First-principles data

In experiments on As2Ir (P21/c), the volume is 17.34 Å³/atom (diffraction). At the r2SCAN+rVV10 level, iridarsenite (As2Ir) shows a volume of 17.5 A^3/atom.
At the DFT-r2SCAN level, Y3CdN (Imma) shows a shear modulus G of 55 GPa and a Young's modulus E of 137 GPa.
According to DFT-r2SCAN, a (0001) slab of Ir2SiSn2 (P63/mmc) has a work function of 3.79 eV.
At the DFT-r2SCAN level, CrN2 (P63/mmc) shows an E_f of -0.34 eV per atom.
According to DFT-r2SCAN, CeO24Zr11 (P1) has a shear modulus G of 83 GPa and a Young's modulus E of 216 GPa.
According to r2SCAN+rVV10, P4S13V2 (P-1) has an interlayer slip barrier per unit area of 2.69 meV/Å² and a sliding energy barrier (higher value if there are two interlayer gaps) of 2.69 meV/Å².
At the DFT-r2SCAN level, a (010) slab of C3HfTa2 (Immm) (remark: on (010), next to C and Hf) shows a r2SCAN E_act for H2_ads dissociation of 0.70 eV, a DFT-r2SCAN reaction barrier for H2 dissociation starting from the free molecule and clean surface of 0.53 eV, a final-state energy for H2 dissociation onto adjacent sites (r2SCAN) of 0.37 eV and an E_TS(H2 dissociation, r²SCAN) of 0.53 eV.
At the a hydrogen-like model (on r2SCAN's band mass) level, a Sn-for-In substitution (Sn(In)) in GeIn2Se (I-42d) (remark: a hydrogen-like estimate) shows a donor level below the CBM (HSE06) of 0.00 eV and a deepest defect level from the nearest band edge (HSE06) of 0.00 eV.